DFT results

Q: What does HSE give for Cs₂RbInCl₆ (cesium rubidium indium chloride) (R-3)?
A: The calculated minimum direct band gap is 5.34 eV.

Q: What does HSEsol give for CuAl2PN4 (P-42m)?
A: The calculated minimum direct band gap is 3.12 eV and the crystallographic density Dx is 4.37 g cm⁻³.

Q: What does r²SCAN give for AgFe3CrSe5 (Cm)?
A: The calculated minimum direct band gap is 0.58 eV.

Task: estimate the HSE result for NaMoNF₃ (Cc).
Answer: calculated minimum direct band gap 3.86 eV

Q: What does HSE give for ZrCuSiAs-type LaMnAsO?
A: The calculated minimum direct band gap is 1.77 eV.
In experiments on it, the band gap is 1.07 eV (tetragonal, ceramic, DC resistivity).

Task: estimate the HSE result for intermetallic Cs₃BaCa₂Bi₃ (Pmmn).
Answer: calculated minimum direct band gap 1.47 eV

Q: What does HSE give for K₂Ba₃Se₆ (potassium barium selenide) (Pmm2)?
A: The calculated minimum direct band gap is 2.03 eV.

Task: estimate the HSE result for LiCuRuF6 (C2).
Answer: calculated minimum direct band gap 2.17 eV

Q: What does HSE give for CsSeF₇ (R3)?
A: The calculated minimum direct band gap is 2.02 eV.

Q: What does HSEsol give for MgGaAlS₄ (magnesium gallium aluminum sulfide) (P4₁22)?
A: The calculated minimum direct band gap is 2.21 eV, the crystallographic density Dx is 3.23 g cm⁻³ and the energy relative to the most stable decomposition products is 18 meV per atom.

Task: estimate the r²SCAN result for LiSr₂AgN₂ (lithium strontium silver nitride) (P4₂/mnm).
Answer: calculated minimum direct band gap 1.06 eV

Task: estimate the HSE result for ZrO₂ (zirconium oxide) (Pca2₁).
Answer: calculated minimum direct band gap 5.70 eV, crystallographic density Dx 6.04 g cm⁻³ and energy relative to the most stable decomposition products 22 meV per atom
When ZrO2 (baddeleyite, P21/c) is measured, the density is 5.73 g/cm³ (single crystal, approximate, natural mineral). When ZrO2 (monoclinic, P21/c) is measured, the smallest direct gap is 5.3 eV (electron energy loss spectroscopy).

Q: What does HSE give for CuAs2F7 (Cm)?
A: The calculated minimum direct band gap is 3.93 eV.

Task: estimate the r²SCAN result for LiBaNpN3 (Cmcm).
Answer: calculated minimum direct band gap 1.30 eV

Task: estimate the HSE result for BaCu₂GeS₄ (I-42m).
Answer: calculated minimum direct band gap 1.95 eV
Measurements on BaCu2GeS4 (P3121) find a band gap of 2.49 eV (UV-vis diffuse reflectance).

Q: What does r2SCANh give for BaSb₂O₆ (P6₃/mcm)?
A: The calculated minimum direct band gap is 5.04 eV, the crystallographic density Dx is 5.62 g cm⁻³ and the energy relative to the most stable decomposition products is -159 meV per atom.

Task: estimate the r²SCAN result for Ba₃Pb₂Pa₂O₁₂ (barium lead protactinium oxide) (P4/mmm).
Answer: calculated minimum direct band gap 0.14 eV

Task: estimate the r2SCAN+U result for Sr2InMoO6 (P21/c).
Answer: calculated minimum direct band gap 1.18 eV

Q: What does HSEsol give for InCl (indium chloride) (Pm-3m)?
A: The calculated minimum direct band gap is 1.48 eV, the crystallographic density Dx is 4.73 g cm⁻³ and the energy relative to the most stable decomposition products is 76 meV per atom.
In experiments on InCl (phase not stated), the density is 4.19 g/cm³ (cubic).

Q: What does HSEsol give for CsAu₂As (cesium gold arsenide) (Fd-3m)?
A: The calculated minimum direct band gap is 1.85 eV, the crystallographic density Dx is 6.00 g cm⁻³ and the energy relative to the most stable decomposition products is 114 meV per atom.

Task: estimate the HSE result for MgSb2O6 (P-31m).
Answer: calculated minimum direct band gap 4.31 eV
When MgSb2O6 (P42/mnm) is measured, the optical gap is 4.3 eV (powder, optical).

Task: estimate the HSEsol result for Cs₂Ti₂O₅ (cesium titanium oxide) (C2/m).
Answer: calculated minimum direct band gap 5.26 eV, crystallographic density Dx 4.70 g cm⁻³ and energy relative to the most stable decomposition products -15 meV per atom

Q: What does r²SCAN give for RbPaS₃ (rubidium protactinium sulfide) (I4/mcm)?
A: The calculated minimum direct band gap is 1.49 eV.

Q: What does HSE give for Cs₂RbAg₃Sb₂ (cesium rubidium silver antimonide) (R-3m)?
A: The calculated minimum direct band gap is 2.01 eV.